r2SCAN gives D019 Fe3Ga an elongation ratio of the Wulff shape of 1.11, a flatness of the crystal's equilibrium form of 1, a fraction of the Wulff shape covered by the predominant {hkl} family of 34 %, an area-averaged γ of the equilibrium crystal shape (ECS) of 1.888 J/m², an E_f of a 5 nm nanoparticle of 0.095 eV/atom and a sphericity (Wulff construction) of 0.95.
r2SCAN+D4 predicts that ScTa2S6 (C2/m) has a cell volume per atom of 20.9 Å³ per atom.
r2SCAN+U predicts that a SrNi2V2O8(112) slab (I41cd) has a surface formation energy of 1.00 J/m².
r2SCAN gives BaSi4O9 (P-6c2) a bulk modulus K of 147 GPa.
r2SCAN predicts that the (100) surface of KCd2Ge2 (I4/mmm) has an E_vac − EF of 3.59 eV.
the study of adsorption in HSE06+D4 (starting from r2SCAN's structures) gives a TmPd2In(110) slab (Fm-3m) an energy change on hydrogen adsorption using the HSE06 hybrid functional with Grimme's D4 dispersion of -0.56 eV, an energy change on sulfur adsorption using the HSE06 hybrid functional with Grimme's D4 dispersion of -2.34 eV and a HSE06-D4 adsorption energy of H relative to that of S of 1.78 eV.
r2SCAN gives a silicon monoselenide(010) slab (Cmc21) a surface formation energy of 0.04 J/m².
r2SCAN predicts that a Ba3Pt4As4(013) slab (Immm) (remark: perhaps lowered by a distortion) has a surface formation energy of 0.58 J/m².
r2SCAN+U predicts that Mg24ZnNi7O32 (Pm-3m) has a density ρ of 4.41 g/cm³ and an energy above the convex hull of competing phases of 3 meV per atom.
HSE06, on the structure from r2SCAN, of the electrons alone, at long wavelengths gives BaNd2NiO5 (Immm) a n_max − n_min of 0.049 and an index of refraction (n) of 2.055.
RPA, on RPBE's structures gives a Hf3AlN(001) slab (Cmcm) an E_ads^RPA(CO) of -2.24 eV.
r2SCAN predicts that a Sc3Ni2(3-1-24) slab (R-3) (treated as non-magnetic) has a surface formation energy of 1.44 J/m².
r2SCANh gives Ca7PbCu16S16 (P-3m1) a density ρ of 4.82 g/cm³ and an energy above the convex hull of competing phases of 9 meV per atom.
r2SCAN predicts that a Hf3Ni4As4(100) slab (Pm) has a CO adsorption energy (r2SCAN) of -1.464 eV.
r2SCAN predicts that the point defect C(i) in Ni2Cu (P-3m1) has a C–host binding energy for a single guest atom of -0.43 eV, a V(host + one C atom) − V(host) of 6.8 Å³ and a net spin moment change of the simulation cell after inserting one carbon atom of -3.19 μB.
r2SCAN+U predicts that NaMnSi2O6 (C2/c) has an E_form of -2.73 eV/atom.
r2SCAN predicts that a single titanium impurity atom in ScZr6N8 (Fm-3m) has an E_sol(Ti) of -3.53 eV, a titanium solution energy E_sol at saturation of -0.62 eV and a Ti impurity relaxation volume Ω_rel of -2.5 Å³.
r2SCAN predicts that Ta6S (C2/c) has a cell volume per atom of 17.5 Å³ per atom. Experiment gives it a volume of 17.44 Å³/atom (diffraction).
a search for hops corrected in HSE06 (with a learned potential, which alone relaxed some or all structures) predicts that Hf2N2S (Immm) has a HSE06 migration barrier of interstitial Cu along the lowest-energy path of 0.351 eV.
r2SCAN predicts that the (001) facet of güggenite (Cu2MgO3) has a non-dissociative H2O adsorption energy with the r2SCAN functional of -0.82 eV.
G0W0 from r2SCAN predicts that HeBa3In2O6 (I4/mmm) has a bandgap calculated with G0W0 of 3.82 eV.
r2SCAN+rVV10 predicts that Lu3Pd4 (R-3) has a magnetic moment of 0.00 μB per atom.
derived from HSE06, and from the study of self-trapping (r2SCAN, with the carrier's self-interaction removed), with any spin-orbit correction gives zircon-type scandium vanadate (I41/amd) a calculated self-trapped electron level above the VBM (any SOC correction included in the gap) of 3.13 eV.
G0W0 with spin-orbit coupling gives Al2BiSb (I-42d) a calculated VBM–CBM gap of 1.06 eV.
the study of doping limits (r2SCAN, against HSE06's band edges) predicts that marcasite-type RuP2 (Pnnm) has an n-type dopability limit below the conduction-band minimum (CBM) of -0.94 eV and a p-type Fermi-level pinning energy above the valence-band maximum of -0.47 eV.
r2SCAN gives LaMg4Pd2 (P42/mnm) a shear modulus G of 25 GPa and a Young's modulus (Y) of 66 GPa.
r2SCAN predicts that the (100) surface of Sc5ZrN4 (C2/m) has a non-dissociative NH3 adsorption energy with the r2SCAN functional of -0.76 eV.
r2SCAN+rVV10 gives an As3Te4(10-17) slab (R-3m) a surface formation energy of 0.25 J/m².
r2SCAN predicts that a L12 TiPt3(111) slab (remark: on (111), with the saddle 0.46 eV below the gas) has a r2SCAN H2O(g) dissociative chemisorption barrier of 0.00 eV.
r2SCAN+rVV10 predicts that Zr5Sn3O (P63/mcm) has an E_form of -1.19 eV/atom.
r2SCAN predicts that a Cu2CdSiTe2S2(100) slab (C2) has an ionization energy of 4.89 eV.
r2SCAN predicts that BaPt5As (P4/mmm) has a bulk modulus K of 139 GPa.